crystal; symmetry; case; method; remark; result; lab value
CaZrSiGeO7; P1; -; MACE-MPA-0 (machine-learned potential); -; K0 128 GPa; -
SrCo₄Ge₆; I4̄2m; -; SevenNet-0 (machine-learned potential); -; average volume per atom 16.0 A^3/atom; -
angelellite (Fe₄As₂O₁₁); P1̄; -; HSE; not the ground state; maximum spin magnetic moment on a single atom 4.261 μ_B; ordered moment = 3.34 μB (for Fe, neutron powder diffraction)
Y₆In₃O₂; I4/mmm; (1 0 1) face, 13.7 Å film; r²SCAN+rVV10; -; vacuum work function 2.74 eV; -
CsB₂TaO₆; Pmn2₁; S_O center (site 1 of 4), 1 in 24; MACE-MPA-0 (machine-learned potential); -; energy of substitution 3.82 eV; -
HfTeSe₄; C2/m; neutral V_Se center (next to 2 Hf and 1 Te), 36-atom cell; rVV10; -; "calculated largest energy gap near the Fermi level 0.610 eV; calculated HOMO-LUMO gap 0.610 eV"; -
LaRhAsF; P4/nmm; -; PET-MAD-S 1.6 (machine-learned potential); -; K0 102 GPa; -
AlSe; P6₃mc; -; HSE06@PBE; -; calculated minimum direct energy gap 2.894 eV; -
VRh₂Pt; Ama2; (1 0 0) face, 6.5 Å film; MS1; doubtful: it includes the strain energy of another functional's geometry; surface energy σ 2.41 J/m²; -
RbHgF₂Br; P2₁/m; (1 1 0) face, 15.6 Å film; r²SCAN; -; calculated minimum direct energy gap 2.879 eV; -
Sc₃Cu₂Zn; P4/mmm; -; MS-PBEl; doubtful: it includes the strain energy of another functional's geometry; formation enthalpy -0.33 eV/atom; -
Ti₂Co₂Cu; P4/mbm; (1 0 0) face, 13.3 Å film; r²SCAN; -; surface energy σ 2.35 J/m²; -